Relaxed structures from a DFT study of vanadium (V, which isn't a vacancy) on Zr's site in ZrSiO4 (I41/amd)

They can include metastable forms and reference structures, such as a clean host or a free molecule. Learned potentials proposed many of the starting structures, and made any amorphous part.

A periodic cell (O168Si42VZr41, atomic moments summing to 0.9 μB), relaxed in r2SCAN with forces of up to 0.11 eV/Å left:
252
Lattice="-13.2452 0 5.988 -6.6226 -13.2452 0 3.3113 3.3113 14.9701" pbc="T T T"
O -4.608 -8.277 0.326
Si -3.307 -4.963 0.748
O -6.622 -12.753 1.172
O -6.623 -10.289 1.168
O -9.939 -12.81 1.823
O -3.306 -6.181 1.82
O -3.306 -3.745 1.823
Si -6.623 -11.517 2.236
Si -6.622 -5.037 2.236
Zr -3.312 -1.655 2.246
O -7.81 -8.277 2.583
O -5.44 -8.277 2.583
O -5.405 -1.672 2.668
O -1.217 -1.639 2.668
O -12.028 -11.591 3.319
O -7.842 -11.562 3.313
O -7.84 -4.993 3.313
O -5.403 -4.992 3.313
Zr -9.934 -11.588 3.739
Si -6.625 -8.277 3.698
Zr -9.931 -4.968 3.74
Zr -3.311 -4.967 3.738
Si -6.624 -1.665 3.742
O -9.914 -9.495 4.157
O -9.913 -7.061 4.156
O -3.339 -7.06 4.155
O -9.933 -2.877 4.17
O -3.31 -2.875 4.168
O -3.312 -0.436 4.168
O -13.255 -9.495 4.815
O -6.625 -9.489 4.782
O -13.254 -7.059 4.814
O -6.625 -7.065 4.783
O -6.623 -2.885 4.815
O -6.622 -0.442 4.812
O 0.001 -0.426 4.814
Zr -13.247 -11.591 5.235
Zr -6.624 -11.581 5.23
Si -9.935 -8.278 5.232
Zr -13.245 -4.96 5.238
Zr -6.619 -4.974 5.231
Si -9.933 -1.655 5.241
Si -3.311 -1.656 5.241
O -17.772 -11.592 5.665
O -15.335 -11.593 5.662
O -11.153 -11.586 5.663
O -8.714 -11.591 5.664
O -11.15 -4.971 5.663
O -8.709 -4.968 5.664
O -4.528 -4.966 5.664
O -2.09 -4.972 5.663
O -15.39 -8.277 6.313
O -11.16 -8.278 6.301
O -8.719 -8.278 6.31
O -4.538 -8.278 6.31
O -8.713 -1.658 6.314
O -4.53 -1.658 6.314
O -2.091 -1.655 6.314
O -11.153 -1.649 6.313
Si -16.554 -11.592 6.736
Si -9.934 -11.591 6.737
Zr -13.267 -8.274 6.728
Zr -6.628 -8.277 6.723
Si -9.931 -4.968 6.736
Si -3.309 -4.968 6.738
Zr -6.622 -1.658 6.736
Zr -13.245 -1.631 6.739
O -13.251 -10.368 7.159
O -6.626 -10.366 7.152
O -13.248 -6.179 7.158
O -6.616 -6.189 7.155
O -6.615 -3.75 7.164
O -13.241 -3.735 7.161
O -6.621 0.437 7.159
O 0 0.44 7.162
O -16.553 -10.374 7.808
O -9.935 -10.371 7.809
O -9.932 -6.187 7.809
O -3.309 -6.187 7.811
O -9.931 -3.748 7.809
O -3.307 -3.749 7.812
O -9.93 0.435 7.812
O -3.312 0.435 7.812
Si -13.247 -11.587 8.232
Si -6.624 -11.584 8.231
Zr -16.583 -8.278 8.208
Zr -9.94 -8.279 8.23
Zr -3.317 -8.276 8.234
Si -13.243 -4.958 8.232
Si -6.615 -4.972 8.235
Zr -9.933 -1.654 8.234
Zr -3.31 -1.659 8.236
O -14.476 -8.275 8.649
O -12.035 -8.275 8.649
O -7.846 -8.278 8.655
O -5.407 -8.277 8.656
O -7.84 -1.655 8.66
O -5.401 -1.657 8.659
O -1.219 -1.656 8.659
O -12.026 -1.639 8.656
O -18.65 -11.562 9.301
O -14.465 -11.59 9.307
O -12.027 -11.588 9.305
O -14.462 -4.962 9.306
O -12.023 -4.963 9.306
O -7.837 -4.973 9.305
O -5.397 -4.973 9.314
O -1.221 1.662 9.305
O 1.218 1.662 9.305
Zr -16.56 -11.587 9.727
Si -13.255 -8.275 9.723
Si -6.627 -8.277 9.728
Zr -9.93 -4.968 9.731
Zr -3.306 -4.968 9.744
Si -6.62 -1.657 9.733
Si 0.001 -1.656 9.733
Si -13.244 -1.646 9.731
Zr -3.313 1.652 9.735
O -16.584 -9.494 10.143
O -9.941 -9.5 10.155
O -9.939 -7.061 10.154
O -3.313 -7.055 10.158
O -9.934 -2.875 10.154
O -3.31 -2.88 10.159
O -9.935 -0.435 10.157
O -3.312 -0.444 10.167
O -13.251 -9.495 10.798
O -6.622 -9.495 10.804
O -13.25 -7.057 10.8
O -6.626 -7.059 10.804
O -13.244 -2.868 10.801
O -6.622 -2.878 10.804
O -6.617 -0.438 10.806
O -0.005 -0.435 10.804
Zr -13.246 -11.588 11.227
Si -16.569 -8.277 11.219
Si -9.938 -8.281 11.227
Si -3.313 -8.269 11.237
Zr -13.242 -4.964 11.227
Zr -6.612 -4.969 11.237
Si -9.934 -1.656 11.228
Si -3.311 -1.666 11.238
Zr -0.001 1.657 11.231
O -17.779 -11.588 11.652
O -15.34 -11.582 11.651
O -11.147 -4.968 11.657
O -8.704 -4.969 11.653
O -4.52 -4.967 11.684
O -2.096 -4.967 11.684
O -4.532 1.649 11.656
O -2.094 1.649 11.655
O 2.09 1.663 11.655
O -15.346 -8.277 12.289
O -11.157 -8.28 12.301
O -8.718 -8.281 12.299
O -4.53 -8.252 12.312
O -11.152 -1.657 12.303
O -8.713 -1.658 12.3
O -4.528 -1.683 12.312
O -2.093 -1.682 12.313
Si -16.559 -11.587 12.725
Zr -13.251 -8.277 12.721
Zr -6.623 -8.277 12.729
Si -9.923 -4.97 12.726
Zr -13.245 -1.652 12.725
Zr -6.62 -1.658 12.729
Zr 0.001 -1.657 12.729
Si -3.313 1.644 12.73
Si -3.308 -4.967 12.767
O -13.247 -10.369 13.149
O -6.625 -10.37 13.15
O -6.626 0.437 13.148
O -13.245 -6.185 13.15
O -6.597 -6.186 13.154
O -13.244 -3.747 13.151
O -6.597 -3.749 13.154
O 0 0.437 13.15
O -16.56 -10.368 13.8
O -9.936 -10.38 13.802
O -9.918 -6.187 13.801
O -9.917 -3.751 13.801
O -9.934 0.438 13.798
O -3.313 0.424 13.804
O -3.31 -6.151 13.884
O -3.31 -3.784 13.884
Zr -9.935 -8.286 14.223
Zr -3.313 -8.252 14.246
Si -13.239 -4.966 14.226
Si -6.553 -4.967 14.231
Zr -9.932 -1.656 14.223
Zr -3.31 -1.682 14.247
Si -6.624 1.656 14.222
Si -0.001 1.656 14.223
O -14.469 -8.276 14.643
O -12.029 -8.279 14.646
O -7.846 -8.282 14.644
O -5.409 -8.28 14.648
O -12.025 -1.654 14.647
O -7.843 -1.652 14.644
O -5.407 -1.652 14.647
O -1.214 -1.653 14.647
O -14.459 -4.966 15.303
O -12.015 -4.967 15.294
O -7.787 -4.968 15.297
O -5.324 -4.966 15.298
O -7.845 1.658 15.295
O -5.405 1.652 15.296
O -1.221 1.65 15.296
O 1.219 1.663 15.296
Si -13.249 -8.277 15.718
Si -6.628 -8.281 15.719
Zr -9.912 -4.971 15.718
V -3.31 -4.964 15.717
Si -6.625 -1.652 15.719
Zr -3.312 1.632 15.723
Zr -9.936 1.659 15.724
O -9.936 -9.51 16.143
O -9.93 -7.065 16.14
O -3.31 -2.955 16.139
O -9.928 -2.876 16.142
O -3.312 -0.491 16.141
O -9.935 -0.434 16.144
O -16.559 -9.491 16.154
O -13.254 -9.497 16.791
O -13.247 -7.058 16.791
O -6.628 -7.063 16.791
O -13.243 -2.876 16.793
O -6.626 -2.871 16.791
O -6.627 -0.434 16.794
Si -9.935 -8.286 17.213
Zr -13.245 -4.967 17.224
Zr -6.599 -4.967 17.193
Si -9.932 -1.656 17.216
Zr -6.626 1.655 17.218
O -11.153 -4.968 17.636
O -8.709 -4.967 17.637
O -4.53 1.639 17.638
O -8.717 1.663 17.644
O -15.341 -8.252 18.3
O -11.155 -8.28 18.285
O -11.153 -1.655 18.287
O -8.714 -1.655 18.29
Zr -13.247 -8.276 18.715
Si -9.932 -4.966 18.708
Si -9.936 1.667 18.719
O -13.266 -6.185 19.141
O -13.266 -3.749 19.141
O -6.621 2.874 19.136
O -9.935 0.446 19.791
O -9.935 2.887 19.792
Si -13.313 -4.966 20.218
O -12.022 -1.651 20.632

A periodic cell (O168Si42VZr41, charge -2, atomic moments summing to 2.7 μB), relaxed in r2SCAN with forces of up to 0.12 eV/Å left:
252
Lattice="-13.2452 0 5.988 -6.6226 -13.2452 0 3.3113 3.3113 14.9701" pbc="T T T"
O -4.483 -8.279 0.358
Si -3.305 -4.963 0.748
O -6.593 -10.398 1.136
O -6.625 -12.838 1.208
O -9.93 -12.817 1.818
O -3.297 -6.173 1.831
O -3.31 -3.742 1.821
Si -6.617 -11.573 2.232
Si -6.616 -4.985 2.232
Zr -3.31 -1.654 2.247
O -1.222 -1.665 2.674
O -5.397 -1.648 2.675
O -7.939 -8.279 2.839
O -5.378 -8.279 2.768
O -12.031 -11.606 3.318
O -7.835 -11.572 3.322
O -7.834 -4.985 3.322
O -5.403 -4.971 3.328
Zr -9.932 -11.577 3.738
Zr -9.93 -4.979 3.74
Zr -3.314 -4.972 3.74
Si -6.621 -1.655 3.74
Si -6.64 -8.279 3.768
O -9.985 -9.516 4.194
O -9.983 -7.041 4.194
O -3.297 -7.049 4.183
O -9.931 -2.879 4.167
O -3.31 -2.876 4.171
O -3.306 -0.434 4.169
O -13.227 -9.498 4.811
O -13.227 -7.053 4.812
O -6.621 -2.874 4.813
O -6.622 -0.438 4.818
O -0.001 -0.439 4.814
O -6.609 -9.497 4.858
O -6.61 -7.06 4.858
Zr -13.243 -11.586 5.234
Zr -6.623 -11.581 5.236
Si -9.95 -8.279 5.237
Zr -13.241 -4.959 5.237
Zr -6.623 -4.975 5.236
Si -9.931 -1.66 5.238
Si -3.309 -1.654 5.239
O -17.756 -11.607 5.65
O -15.325 -11.589 5.669
O -11.157 -11.604 5.669
O -8.713 -11.59 5.667
O -11.155 -4.951 5.672
O -8.712 -4.965 5.669
O -4.529 -4.963 5.67
O -2.087 -4.962 5.669
O -15.303 -8.277 6.283
O -11.156 -8.278 6.332
O -8.723 -8.279 6.309
O -4.523 -8.279 6.322
O -11.147 -1.661 6.314
O -8.711 -1.659 6.312
O -4.529 -1.656 6.312
O -2.089 -1.657 6.312
Si -16.551 -11.592 6.735
Si -9.935 -11.592 6.734
Zr -13.255 -8.274 6.739
Zr -6.626 -8.278 6.743
Si -9.933 -4.964 6.738
Si -3.308 -4.965 6.74
Zr -6.623 -1.656 6.731
Zr -13.245 -1.635 6.728
O -13.239 -10.371 7.161
O -6.625 -10.372 7.174
O -13.239 -6.181 7.163
O -6.626 -6.185 7.173
O -13.243 -3.74 7.161
O -6.624 -3.744 7.162
O -6.623 0.433 7.164
O 0.001 0.433 7.163
O -16.543 -10.384 7.818
O -9.934 -10.374 7.809
O -9.934 -6.183 7.812
O -3.308 -6.188 7.807
O -9.927 -3.747 7.814
O -3.308 -3.743 7.808
O -9.931 0.43 7.806
O -3.309 0.434 7.807
Si -13.245 -11.59 8.232
Zr -16.6 -8.278 8.211
Zr -9.943 -8.279 8.228
Zr -3.312 -8.279 8.236
Si -13.242 -4.959 8.232
Si -6.624 -4.962 8.237
Zr -9.935 -1.654 8.233
Zr -3.31 -1.656 8.238
Si 0 1.65 8.237
O -14.475 -8.279 8.653
O -12.03 -8.278 8.669
O -7.85 -8.277 8.659
O -5.407 -8.281 8.663
O -12.019 -1.663 8.664
O -7.842 -1.659 8.655
O -5.405 -1.655 8.657
O -1.215 -1.654 8.656
O -18.649 -11.588 9.315
O -14.462 -11.592 9.307
O -12.025 -11.589 9.304
O -14.459 -4.959 9.309
O -12.022 -4.964 9.306
O -7.843 -4.962 9.309
O -5.4 -4.961 9.299
O -1.22 1.647 9.308
O 1.22 1.653 9.308
Zr -16.56 -11.583 9.729
Si -13.262 -8.28 9.727
Si -6.63 -8.28 9.732
Zr -9.928 -4.966 9.736
Zr -3.306 -4.967 9.739
Si -13.244 -1.656 9.728
Si -6.625 -1.655 9.73
Si 0.005 -1.654 9.73
Zr -3.311 1.653 9.731
O -3.311 -7.07 10.15
O -3.311 -0.433 10.14
O -16.544 -9.507 10.17
O -9.933 -9.501 10.155
O -9.934 -7.061 10.155
O -9.93 -2.875 10.158
O -3.309 -2.864 10.152
O -9.928 -0.435 10.154
O -13.253 -9.499 10.804
O -6.638 -9.504 10.796
O -13.254 -7.06 10.803
O -6.63 -7.059 10.8
O -13.242 -2.874 10.804
O -6.625 -2.874 10.8
O -6.633 -0.432 10.795
O 0.013 -0.431 10.795
Si -16.554 -8.278 11.228
Si -9.932 -8.281 11.227
Si -3.311 -8.289 11.228
Zr -13.243 -4.966 11.224
Zr -6.606 -4.966 11.239
Si -9.928 -1.653 11.228
Si -3.31 -1.645 11.23
Zr -6.625 1.65 11.227
Zr 0.001 1.655 11.234
O -11.152 -4.969 11.65
O -4.524 -4.969 11.614
O -2.089 -4.97 11.617
O -17.777 -11.597 11.657
O -15.336 -11.593 11.654
O -8.716 -4.969 11.655
O -4.531 1.647 11.651
O -2.095 1.645 11.65
O 2.095 1.668 11.652
O -15.334 -8.278 12.305
O -11.156 -8.283 12.294
O -8.714 -8.28 12.299
O -4.549 -8.319 12.272
O -11.151 -1.652 12.296
O -8.711 -1.656 12.302
O -4.547 -1.611 12.273
O -2.073 -1.613 12.273
Zr -13.244 -8.28 12.725
Zr -6.612 -8.272 12.729
Si -9.934 -4.971 12.728
Si -3.308 -4.967 12.722
Zr -13.241 -1.653 12.721
Zr -6.608 -1.663 12.728
Zr -0.007 -1.659 12.726
Si -3.312 1.637 12.73
Si -9.933 1.651 12.725
O -13.245 -10.37 13.149
O -6.633 -10.372 13.147
O -13.239 -6.186 13.145
O -6.609 -6.182 13.147
O -6.608 -3.752 13.146
O -13.237 -3.747 13.146
O -6.632 0.439 13.145
O 0.012 0.44 13.146
O -3.314 -3.664 13.642
O -3.317 -6.262 13.652
O -16.556 -10.374 13.795
O -9.936 -10.374 13.788
O -9.948 -6.195 13.792
O -9.948 -3.745 13.791
O -9.933 0.433 13.798
O -3.311 0.427 13.807
Zr -9.932 -8.286 14.221
Zr -3.309 -8.206 14.239
Si -13.236 -4.967 14.22
Si -6.597 -4.967 14.245
Zr -9.929 -1.661 14.223
Zr -3.308 -1.726 14.24
Si -6.625 1.654 14.221
Si 0.001 1.656 14.222
O -14.462 -8.28 14.645
O -12.026 -8.281 14.64
O -7.849 -8.28 14.648
O -5.417 -8.292 14.638
O -12.024 -1.654 14.641
O -7.848 -1.654 14.65
O -5.416 -1.641 14.638
O -1.198 -1.638 14.633
O -14.462 -4.966 15.28
O -12.022 -4.968 15.293
O -7.879 -4.966 15.253
O -5.433 -4.966 15.348
O -7.845 1.656 15.292
O -5.407 1.657 15.293
O -1.218 1.657 15.294
O 1.218 1.653 15.295
Si -13.242 -8.281 15.718
Si -6.625 -8.282 15.719
Zr -9.922 -4.971 15.728
Si -6.624 -1.651 15.719
Zr -3.312 1.634 15.711
Zr -9.933 1.655 15.721
V -3.182 -4.969 15.899
O -16.555 -9.503 16.13
O -9.938 -9.505 16.139
O -9.94 -7.068 16.141
O -9.938 -2.869 16.141
O -3.28 -2.848 16.106
O -9.937 -0.433 16.145
O -3.314 -0.409 16.178
O -13.237 -9.503 16.784
O -13.241 -7.06 16.785
O -6.644 -7.077 16.803
O -13.241 -2.874 16.786
O -6.643 -2.855 16.804
O -6.621 -0.425 16.787
Si -9.938 -8.288 17.213
Zr -13.248 -4.967 17.216
Zr -6.575 -4.966 17.188
Si -9.936 -1.652 17.217
Zr -6.619 1.655 17.219
O -11.15 -4.966 17.648
O -8.711 -4.966 17.625
O -8.714 1.664 17.64
O -4.532 1.663 17.643
O -15.321 -8.314 18.262
O -11.155 -8.282 18.288
O -11.155 -1.655 18.288
O -8.717 -1.641 18.29
Zr -13.253 -8.277 18.713
Si -9.918 -4.964 18.708
Si -9.932 1.675 18.719
O -13.244 -6.185 19.13
O -13.246 -3.75 19.13
O -6.613 2.87 19.136
O -9.935 0.443 19.779
O -9.931 2.886 19.795
Si -13.248 -4.967 20.217
O -12.013 -1.656 20.639

A periodic cell (O64Si16VZr15, charge +1), relaxed in HSE06 with forces of up to 0.16 eV/Å left:
96
Lattice="6.6226 -6.6226 5.988 6.6226 6.6226 5.988 -6.6226 -6.6226 5.988" pbc="T T T"
O -1.212 -1.657 2.659
O 1.213 -1.657 2.658
Si 0 -1.657 3.742
Zr 3.31 1.653 3.741
O 3.36 -2.873 4.175
O 3.36 -0.44 4.175
O 0 -2.87 4.825
O 0 -0.444 4.825
Zr 0.001 -4.978 5.229
Si 3.417 -1.656 5.247
O -4.532 -4.962 5.662
O -2.097 -4.967 5.655
O 2.097 -4.967 5.655
O 4.533 -4.963 5.662
O 4.533 1.648 5.662
O 2.098 1.654 5.655
O 2.204 -1.656 6.334
O 4.701 -1.656 6.305
Si -3.312 -4.967 6.736
Si 3.313 -4.967 6.736
Zr 0.001 -1.657 6.724
V 6.623 -1.654 6.735
Si 3.313 1.653 6.737
Zr 6.622 4.968 6.746
O 0 -6.185 7.143
O 6.623 -6.078 7.139
O 6.623 2.762 7.137
O 0 -3.747 7.157
O 6.623 -3.581 7.166
O 6.623 0.264 7.167
O -3.312 -6.182 7.816
O 3.312 -6.182 7.817
O -3.317 -3.746 7.809
O 3.318 -3.746 7.809
O 3.317 0.433 7.81
O 3.312 2.869 7.817
Zr -3.301 -8.279 8.245
Zr 3.301 -8.279 8.242
Si 0 -4.971 8.225
Si 6.623 -4.863 8.224
Zr 3.313 -1.657 8.24
Si 6.623 1.549 8.224
O 5.453 -1.657 8.548
O 7.792 -1.656 8.547
O -1.212 -1.656 8.644
O 1.212 -1.656 8.644
O -1.206 -8.279 8.686
O 1.207 -8.279 8.687
O -1.209 -4.983 9.313
O 1.209 -4.983 9.313
O 5.406 -4.92 9.297
O 7.839 -4.92 9.297
O 5.407 1.607 9.297
O 7.839 1.607 9.296
Zr 3.313 -4.969 9.728
Si 0 -1.656 9.73
Si 6.623 -1.657 9.688
Zr 3.313 1.656 9.73
Zr 9.932 1.656 9.732
Si 0 -8.279 9.771
O 3.326 -2.866 10.146
O 9.919 -2.866 10.147
O 3.327 -0.447 10.146
O 9.919 -0.448 10.146
O 3.264 -9.495 10.163
O 3.264 -7.063 10.163
O 0 -2.869 10.815
O 6.623 -2.863 10.773
O 6.623 -0.45 10.773
O 0.001 -0.443 10.815
O 0 -9.449 10.911
O 0.001 -7.11 10.913
Zr 0 -11.588 11.221
Si 3.206 -8.279 11.236
Zr 0 -4.969 11.218
Zr 6.624 -4.957 11.214
Si 3.315 -1.656 11.234
Si 9.931 -1.656 11.234
O 2.09 -4.974 11.65
O 4.525 -4.968 11.643
O 1.922 -8.278 12.293
O 4.42 -8.279 12.323
O 2.091 -1.657 12.304
O 4.528 -1.657 12.316
O 8.717 -1.657 12.316
O 11.155 -1.657 12.303
Si 3.31 -4.969 12.724
Zr 6.624 -1.655 12.723
O 6.623 -6.188 13.144
O 6.623 -3.751 13.131
O 3.306 -6.189 13.798
O 3.311 -3.754 13.805
Zr 3.309 -8.28 14.229
Si 6.623 -4.964 14.214
O 5.413 -4.952 15.301
O 7.832 -4.952 15.302

A periodic cell (O64Si16VZr15, net moment 1 μB), relaxed in HSE06 with forces of up to 0.18 eV/Å left:
96
Lattice="6.6226 -6.6226 5.988 6.6226 6.6226 5.988 -6.6226 -6.6226 5.988" pbc="T T T"
O -1.213 -1.655 2.659
O 1.214 -1.655 2.661
Si 0 -1.654 3.741
Zr 3.313 1.659 3.743
O 3.331 -2.867 4.167
O 3.33 -0.439 4.166
O 0 -2.866 4.825
O 0 -0.44 4.823
Zr 0 -4.97 5.224
Si 3.372 -1.653 5.25
O -4.521 -4.972 5.659
O -2.09 -4.967 5.658
O 2.091 -4.967 5.658
O 4.521 -4.972 5.659
O 2.09 1.66 5.657
O 4.522 1.664 5.66
O 2.142 -1.654 6.322
O 4.601 -1.653 6.317
Si -3.307 -4.97 6.736
Si 3.308 -4.969 6.736
V 6.624 -1.655 6.736
Zr -0.001 -1.65 6.742
Si 3.307 1.662 6.735
Zr 6.624 4.97 6.732
O 0.001 -6.184 7.147
O 6.623 -6.133 7.149
O 6.622 2.824 7.148
O 0.001 -3.752 7.162
O 6.623 -3.676 7.154
O 6.623 0.366 7.157
O -3.309 -6.185 7.814
O 3.309 -6.185 7.814
O -3.303 -3.755 7.813
O 3.303 -3.755 7.813
O 3.304 0.448 7.812
O 3.309 2.878 7.813
Zr -3.307 -8.277 8.239
Zr 3.307 -8.276 8.244
Si 0.001 -4.973 8.234
Si 6.623 -4.905 8.223
Zr 3.331 -1.653 8.213
Si 6.623 1.596 8.223
O 1.218 -1.654 8.649
O 5.444 -1.655 8.558
O 7.801 -1.655 8.557
O -1.208 -8.274 8.688
O 1.208 -8.274 8.688
O -1.218 -1.654 8.65
O -1.212 -4.991 9.316
O 1.213 -4.99 9.316
O 5.408 -4.945 9.304
O 7.838 -4.946 9.305
O 5.406 1.641 9.303
O 7.839 1.641 9.303
Zr 3.313 -4.964 9.732
Si 0 -1.653 9.729
Si 6.623 -1.654 9.682
Zr 3.31 1.657 9.73
Zr 9.935 1.657 9.727
Si 0 -8.275 9.778
O 3.337 -2.864 10.143
O 9.908 -2.865 10.143
O 3.339 -0.442 10.143
O 9.907 -0.442 10.143
O 3.293 -9.491 10.156
O 3.293 -7.06 10.155
O 0 -2.87 10.809
O 6.624 -2.862 10.772
O 0 -0.437 10.811
O 6.624 -0.445 10.77
O 0 -9.455 10.9
O 0 -7.096 10.903
Zr 0.001 -11.567 11.245
Si 3.252 -8.275 11.236
Zr 0 -4.983 11.244
Zr 6.62 -4.96 11.219
Si 3.321 -1.653 11.226
Si 9.925 -1.653 11.226
O 2.1 -4.958 11.648
O 4.532 -4.962 11.646
O 2.022 -8.276 12.304
O 4.48 -8.277 12.31
O 2.097 -1.653 12.296
O 4.535 -1.653 12.31
O 8.713 -1.653 12.312
O 11.148 -1.653 12.296
Si 3.316 -4.96 12.724
Zr 6.622 -1.654 12.723
O 6.623 -3.742 13.138
O 6.623 -6.177 13.151
O 3.318 -6.175 13.8
O 3.313 -3.744 13.802
Zr 3.291 -8.274 14.2
Si 6.623 -4.956 14.223
O 5.411 -4.938 15.305
O 7.835 -4.938 15.305

A periodic cell (O64Si16VZr15, charge -1, net moment 2 μB), relaxed in HSE06:
96
Lattice="6.6226 -6.6226 5.988 6.6226 6.6226 5.988 -6.6226 -6.6226 5.988" pbc="T T T"
O -1.221 -1.658 2.669
O 1.222 -1.657 2.67
Si 0 -1.65 3.738
Zr 3.308 1.652 3.74
O 3.346 -2.87 4.167
O 3.33 -0.442 4.175
O 0 -2.86 4.827
O 0 -0.431 4.808
Zr 0 -4.96 5.241
Si 3.372 -1.659 5.26
O -4.515 -4.986 5.65
O 4.515 -4.986 5.65
O -2.09 -4.966 5.666
O 2.09 -4.966 5.665
O 2.093 1.655 5.659
O 4.522 1.666 5.656
O 2.124 -1.66 6.312
O 4.574 -1.667 6.345
Si -3.311 -4.973 6.735
Si 3.312 -4.973 6.735
Zr 0 -1.652 6.734
Si 3.311 1.657 6.735
Zr 6.623 4.98 6.723
V 6.624 -1.54 6.897
O 0.001 -6.172 7.146
O 6.623 -3.714 7.111
O 6.623 -6.172 7.173
O 0 -3.748 7.169
O 6.623 0.464 7.159
O 6.623 2.884 7.158
O -3.318 -6.188 7.813
O 3.318 -6.188 7.814
O -3.303 -3.762 7.816
O 3.303 -3.762 7.816
O 3.327 0.441 7.807
O 3.304 2.874 7.811
Zr -3.299 -8.278 8.242
Zr 3.3 -8.279 8.243
Si 0 -4.972 8.239
Si 6.623 -4.909 8.202
Zr 3.341 -1.659 8.213
Si 6.623 1.669 8.236
O -1.212 -8.23 8.645
O 1.212 -8.232 8.645
O -1.217 -1.655 8.645
O 1.217 -1.655 8.644
O 5.412 -1.634 8.664
O 7.833 -1.632 8.664
O -1.216 -4.996 9.313
O 1.216 -4.995 9.313
O 5.411 -4.936 9.301
O 7.835 -4.937 9.301
O 5.407 1.673 9.316
O 7.839 1.673 9.317
Si 0 -8.304 9.749
Zr 3.315 -4.97 9.73
Si 0 -1.666 9.727
Si 6.623 -1.643 9.738
Zr 3.301 1.65 9.73
Zr 9.946 1.65 9.729
O 3.317 -2.876 10.149
O 9.927 -2.876 10.149
O 3.326 -0.443 10.149
O 9.919 -0.443 10.149
O 3.278 -9.493 10.154
O 3.293 -7.064 10.162
O -0.001 -9.652 10.59
O 0 -2.892 10.796
O 6.624 -2.861 10.815
O 0.001 -0.458 10.815
O 6.623 -0.429 10.817
O 0.001 -7.132 10.871
Zr 0 -11.553 11.228
Si 3.251 -8.282 11.247
Zr 0.001 -5.022 11.244
Zr 6.623 -4.958 11.214
Si 3.314 -1.659 11.224
Si 9.932 -1.659 11.224
O 2.101 -4.956 11.645
O 4.53 -4.968 11.647
O 2.05 -8.29 12.333
O 4.499 -8.282 12.3
O 2.1 -1.658 12.302
O 4.529 -1.659 12.303
O 8.717 -1.658 12.303
O 11.146 -1.658 12.302
Si 3.312 -4.965 12.723
Zr 6.623 -1.648 12.742
O 6.624 -6.185 13.114
O 6.623 -3.752 13.16
O 3.296 -6.182 13.795
O 3.319 -3.749 13.799
Zr 3.283 -8.281 14.2
Si 6.623 -4.989 14.218
O 5.388 -5.045 15.264
O 7.858 -5.043 15.264

A periodic cell (O64Si16VZr15, charge -2, net moment 3 μB), relaxed in HSE06:
96
Lattice="6.6226 -6.6226 5.988 6.6226 6.6226 5.988 -6.6226 -6.6226 5.988" pbc="T T T"
O -1.223 -1.657 2.67
O 1.223 -1.657 2.671
Si 0 -1.657 3.734
Zr 3.318 1.659 3.738
O 3.316 -2.87 4.156
O 3.315 -0.443 4.156
O 0 -2.875 4.806
O 0 -0.437 4.804
Zr 0 -4.966 5.237
Si 3.326 -1.656 5.251
O -4.516 -4.976 5.648
O 4.516 -4.975 5.648
O 4.516 1.663 5.648
O -2.091 -4.963 5.664
O 2.092 -4.964 5.663
O 2.091 1.65 5.663
O 2.067 -1.656 6.287
O 4.492 -1.657 6.347
Si -3.313 -4.968 6.732
Si 3.313 -4.968 6.732
Zr -0.001 -1.656 6.737
Si 3.313 1.655 6.732
Zr 6.623 4.966 6.717
O 6.624 -3.792 7.13
O 0.001 -3.75 7.141
V 6.627 -1.656 7.051
O 6.624 0.479 7.132
O 0.001 -6.173 7.166
O 6.622 -6.219 7.182
O 6.622 2.905 7.182
O -3.315 -6.187 7.804
O 3.315 -6.186 7.804
O -3.312 -3.761 7.813
O 3.312 -3.761 7.813
O 3.313 0.448 7.812
O 3.314 2.873 7.804
Zr -3.303 -8.279 8.231
Zr 3.303 -8.28 8.234
Si 0 -4.953 8.236
Si 6.623 -4.969 8.219
Zr 3.349 -1.656 8.203
Si 6.623 1.657 8.221
O -1.218 -8.277 8.618
O 1.219 -8.277 8.618
O -1.217 -1.656 8.645
O 1.217 -1.656 8.645
O 5.349 -1.657 8.79
O 7.897 -1.657 8.79
O 5.41 -4.965 9.313
O 7.836 -4.966 9.314
O -1.233 -4.923 9.282
O 1.234 -4.924 9.282
O 5.409 1.654 9.314
O 7.837 1.655 9.315
Si 0 -8.279 9.727
Zr 3.305 -4.964 9.729
Si 0 -1.657 9.729
Zr 3.305 1.651 9.727
Zr 9.941 1.651 9.725
Si 6.623 -1.656 9.775
O 3.307 -9.493 10.144
O 3.308 -7.065 10.144
O 3.293 -2.882 10.159
O 9.953 -2.882 10.159
O 3.294 -0.431 10.16
O 9.952 -0.431 10.16
O 0 -9.599 10.619
O -0.001 -6.964 10.626
O 0 -2.876 10.805
O 6.623 -2.878 10.85
O 0 -0.439 10.806
O 6.623 -0.434 10.849
Zr 0.001 -11.521 11.237
Si 3.297 -8.279 11.238
Zr 0.001 -5.039 11.238
Zr 6.622 -4.969 11.226
Si 3.306 -1.657 11.219
Si 9.94 -1.657 11.219
O 2.107 -4.959 11.637
O 4.532 -4.973 11.652
O 2.131 -8.28 12.334
O 4.556 -8.279 12.276
O 2.1 -1.657 12.306
O 4.525 -1.656 12.292
O 8.721 -1.656 12.292
O 11.145 -1.657 12.306
Si 3.31 -4.968 12.72
Zr 6.622 -1.656 12.744
O 6.623 -6.185 13.127
O 6.624 -3.761 13.156
O 3.309 -6.176 13.8
O 3.309 -3.749 13.792
Zr 3.275 -8.279 14.19
Si 6.623 -4.983 14.223
O 5.389 -5.016 15.27
O 7.857 -5.016 15.269
